| crystal | space group | system | measured | theory | remark | calculated energy band gap [eV] |
|---|---|---|---|---|---|---|
| B3 zinc oxide | - | - | band gap 3.27 eV (zinc blende) | GW (G0W0 from PBE) | - | 1.8 |
| titanium dioxide | Fd-3m | under biaxial strain of +0.75% in the (001) plane | unstrained TiO2 (anatase, I41/amd): band gap 3.2 eV (bulk) | hybrid DFT (HSE06) | - | 5.0 |
| potassium hydride | Fm-3m | - | - | hybrid DFT (HSE06) | - | 4.3 |
| WMoSe4 | P-6m2 | - | Mo0.5W0.5Se2 (monolayer, P63/mmc): optical gap 1.57 eV (monolayer, 300 K, photoluminescence) | rev-vdW-DF2 | - | 0.9 |
| SnGeSi2O8 | C2 | [100] axis strained uniaxially by +1.6% | - | r2SCAN+rVV10 | - | 4.0 |
| CFTSe | I-42m | - | Cu2FeSnSe4 (I-42m): band gap 1.1 eV (film, optical transmission) | r2SCAN+rVV10 | doubtful: the gap is so narrow that the bands may be crossed or inverted | 0.1 |
| magnesium oxide | - | 2D form | - | hybrid DFT (HSE06) | - | 4.9 |
| trigonal selenium | - | +1.6% (10-10) biaxial strain, out-of-plane dimension fixed | unstrained Se (P3121): band gap 1.74 eV | r2SCAN+D4 | - | 1.0 |
| W3MoSe8 | Pmm2 | - | - | PBE0@PBE | - | 2.0 |
| ZrSn2S4Se2 | P3m1 | - | - | hybrid DFT (HSE06) | - | 1.2 |
| Ta3NbS10 | P4mm | - | - | DFT (PBE) | - | 0.0 |
| Li2NbBiO6 | R-3 | [0001] axis strained uniaxially by +0.75% | - | DFT (PBEsol) | - | 1.4 |
| MgScLuGe2 | Cmmm | in the unit cell of MgCeLuGe2 | - | DFT (PBEsol) | - | 0.0 |
| LiBiSeTe | Pmn21 | +3% strain along the [001] axis, no transverse cell relaxation | - | PBE0@PBE | - | 2.0 |
| Ge2SbGaS5 | P3m1 | - | - | hybrid DFT (HSE06) | - | 0.6 |
| GaAl5N3As3 | P3m1 | - | - | DFT-LDA | - | 0.0 |